Simulation summary

Ba₂ZnSbN in P2₁/m, #11, hole carriers / r²SCAN + SOC (remark: The undoped crystal's own electrons and holes change the coefficient by 10 μV/K or more up to 10¹⁸ per cm³ at 600 K and up to 10¹⁹ at 900 K, and the second set's often at heavier doping and lower temperature too. Those values hang on the gap, and on giving electrons and holes the same relaxation time. r2SCAN usually makes a gap too narrow. HSE06 gives these bands a gap of 0.96 eV) / Seebeck coefficient at 600 K and a carrier concentration of 1e+18 cm⁻³: 512 μV K⁻¹ / Seebeck coefficient at 600 K and a carrier concentration of 1e+19 cm⁻³: 352 μV K⁻¹ / Seebeck coefficient at 600 K and a carrier concentration of 1e+20 cm⁻³: 163 μV K⁻¹ / Seebeck coefficient at 600 K and a carrier concentration of 1e+21 cm⁻³: 27 μV K⁻¹
Ga2V2O7 in C2/c, at 600 K / r²SCAN+U / κ_lat (a axis): 2.2 W/mK / κL along b: 2.0 W/mK / c-axis phonon thermal conductivity kph: 2.2 W/mK
SrAg₂SnS₄ in I222, #23 / r2SCAN / ε∞: 6.24 / ionic dielectric constant: 8.06 / refraction index: 2.50 / refractive index anisotropy (Δn): 0.284 / below-gap reflectance: 0.183 / clamped-ion polarisability: 29.2 Å³ per formula unit
SnW₂O₈ in P2/c, #13 / r2SCAN / √⟨u_a²⟩ of Sn at 298 K: 0.074 angstrom / rms displacement u_rms of Sn along [010] at T = 298 K: 0.065 angstrom / u_rms of Sn along c at 298 K: 0.065 angstrom / √⟨u_a²⟩ of W at 298 K: 0.066 angstrom / rms displacement u_rms of W along [010] at T = 298 K: 0.061 angstrom / u_rms of W along c at 298 K: 0.066 angstrom
BeCdSn₂As₄ in I-42m, #121, hole carriers / HSE06 + SOC / Seebeck coefficient at 900 K and a carrier concentration of 1e+18 cm⁻³: 26 μV K⁻¹ / Seebeck coefficient at 900 K and a carrier concentration of 1e+19 cm⁻³: 413 μV K⁻¹ / Seebeck coefficient at 900 K and a carrier concentration of 1e+20 cm⁻³: 251 μV K⁻¹ / Seebeck coefficient at 900 K and a carrier concentration of 1e+21 cm⁻³: 106 μV K⁻¹
Sr₃B₆O₁₁F₂ in P2₁, #4 / r2SCAN / mean atomic volume: 11.0 Å³ per atom; vs experiment: volume = 11.08 Å³/atom (293 K, diffraction)
laihunite (Fe₃Si₂O₈), at 300 K / r²SCAN+U / median mean free path of heat carriers: 45 nm / median speed of heat-carrying phonons: 3.7 km s⁻¹ / κ-weighted median phonon relaxation time: 10 ps
MgZnO2 in P3m1 / r2SCAN / average on-site IFC (Mg): 218 N/m / average on-site IFC (Zn): 176 N/m / average on-site IFC (O): 208 N/m